DFT results

the Hf₃Cu₄Ge₂(112̄1) surface in P6̄2m, #189 was studied in DFT-r2SCAN, where its ΔE_ads of undissociated NH₃ at the r²SCAN level equals -1.49 eV. orthorhombic SnSe in Pnma, #62 was studied in optB86b-vdW, where its formation energy from the elements equals -0.47 eV/atom. In the lab, SnSe (Pnma) shows a formation enthalpy of -89.96 kJ/mol. Within DFT-r2SCAN, IrTaO4 in I41md is found to have a magnetic moment per atom of 0.00 μB per atom. Within DFT-r2SCAN, HfCuSi in I4/mmm, #139 is found to have a mean atomic volume of 15.1 Å³ per atom. A zinc interstitial defect in WSe₂ in P6₃/mmc, #194 was studied in the study of a defect (r2SCAN+rVV10, against HSE06's band edges), where its ΔE_f of the defect at midgap under optimal growth conditions for its formation equals 2.84 eV and its interstitial formation energy at mid-gap (elemental reference) equals 2.10 eV. MnFeAl₄ in Cmmm, #65 (spin polarization neglected) was studied in DFT-r2SCAN, where its D_calc equals 4.76 g/cm3, its cohesive energy of the solid equals 3.86 eV/atom and its density of states at the Fermi level equals 1.401 per eV per atom. Within DFT-HSE06, ScTeSe in Cmcm is found to have a calculated bandgap energy of 0.00 eV. A lithium interstitial defect in ordered W₀.₆₈₇₅Mo₀.₃₁₂₅ in Pm, #6 was studied in DFT-r2SCAN, where its binding energy of a single interstitial Li atom equals -6.05 eV, its insertion voltage for a single Li atom equals -6.05 V, its relaxation volume of one Li interstitial equals 10.3 Å³ and its Δμ_tot of the cell upon incorporation of a single Li atom equals 0.00 Bohr magnetons.